## BiSb3Se2Te4 (Cm), sheet, 2 layers
r²SCAN+D3(BJ) results
remark: doubtful
IP: 4.98 eV

## ScIn3, thin (111)-oriented layer, ca. 13 Å thick, outermost indium exchanged for gallium
PBEsol results
WF: 4.08 eV

## MgZn3O4 (Amm2, No. 38), neutral oxygen vacancy defect (Vac(O)) (next to 2 Mg and 2 Zn), vs. pure elements, 32 atoms/cell
LDA results
remark: doubtful: it includes the strain energy of another functional's geometry
defect formation enthalpy ΔHf: 5.47 eV

## C15 Laves phase BaRh2, substitutional rubidium impurity at the barium site (Rb(Ba)), 1-in-8 replacement
r2SCAN results
density of states within about 0.4 eV of the Fermi energy: 1.275 states/eV per atom

## hcp Al (P6_3/mmc, No. 194), neutral interstitial nitrogen atom (N(i)), calculated in a cell of 36 atoms
PBEsol results
maximum change in position of a host atom: 0.174 Å

## Li3N (P6/mmm), neutral Li vacancy (2-fold site), under +1% of biaxial strain in the (0001) plane, 32-atom cell
PBE results
theoretical maximum gap around the Fermi energy: 1.012 eV
theoretical E_LUMO − E_HOMO: 0.000 eV
measured: undoped Li3N (hexagonal alpha-Li3N, P6/mmm): band gap 2.18 eV (single crystal, optical measurement)

## In2PAs (P3m1), (11-20) surface, 8.4 Å film
LDA results
IP: 5.36 eV

## L10 NiPt, (101) face, thickness t = 17.4 Å
PBE results
density of states within about 0.2 eV of the Fermi energy: 1.513 states/eV per atom
spin polarization P close to the Fermi level: -58.37 %
largest local spin magnetic moment μ_spin: 0.846 μB

## InGaP2 (Pmn2_1, No. 31), (100) face, thickness t = 6.0 Å
PBEsol+D3(BJ) results
remark: doubtful: it includes the strain energy of another functional's geometry
surface energy γ: 1.07 J m⁻²

## SnGeSi4 (Imm2, No. 44), (010) face, 6.1 Å layer with hydrogen surface passivation
PW91 results
E_vac − E_CBM: 3.52 eV

## AlGa3N4 (Amm2, No. 38)
PET-MAD-S 1.6+D3(BJ) (machine-learned potential) results
ΔHf: -0.96 eV per atom

## ScInN2 (P4/mmm, No. 123), (110) face, thickness t = 4.6 Å
SevenNet-0 (machine-learned potential) results
surface energy γ: 0.81 J m⁻²

## SnGe3 (R3m, No. 160), neutral interstitial hydrogen atom (H(i)), calculated in a cell of 28 atoms
PBEsol results
density of states within about 0.4 eV of the Fermi energy: 0.154 states/eV per atom

## BeZn2S2Se (Imm2, No. 44), (010) face, thickness t = 5.6 Å
PBE results
E_vac − E_CBM: 3.36 eV

## SiGeN2O (P2_1, No. 4), (100) face, thickness t = 4.8 Å
PBE results
E_vac − E_CBM: 4.31 eV

## PbAs2O6 (P-31m, No. 162), (11-20) face, thickness t = 10.0 Å
RPBE results
IP: 7.19 eV

## HfZrSe4 (P2_1/m, No. 11), two-dimensional structure, 2L
PBE+D3(BJ) results
average nearest-neighbour interatomic distance: 2.674 Å
thickness excluding van der Waals radii: 9.266 Å
average spacing between neighboring layers: 6.077 Å

## AlBSb2 (R3m, No. 160), (11-20) face, thickness t = 4.0 Å
PBEsol results
IP: 5.18 eV

## WMo2Re2S10 (Cm, No. 8)
PBE results
remark: doubtful: it includes the strain energy of another functional's geometry
ΔHf: -0.70 eV per atom

## Sn2SSe3 (Pm, No. 6)
r²SCAN+rVV10 results
remark: doubtful: it includes the strain energy of another functional's geometry
ΔHf: -0.48 eV per atom

## ScGe2SbTe5 (P3m1, No. 156)
LDA results
theoretical maximum gap around the Fermi energy: 0.404 eV
theoretical E_LUMO − E_HOMO: 0.404 eV

## NiMg (Pm-3m, No. 221), substitutional gold impurity at the nickel site (Au(Ni)), 1-in-16 replacement
PBEsol results
density of states within about 0.4 eV of the Fermi energy: 0.493 states/eV per atom

## WMo3S5Se3 (Cm), Cr substituting for Mo (site 1 of 3), 1 in 6
rev-vdW-DF2 results
remark: doubtful: it includes the strain energy of another functional's geometry
ΔE_sub: 0.79 eV

## In4P3As (Cm, No. 8), (010) face, thickness t = 4.2 Å
PET-MAD-S 1.6 (machine-learned potential) results
surface energy γ: 0.53 J m⁻²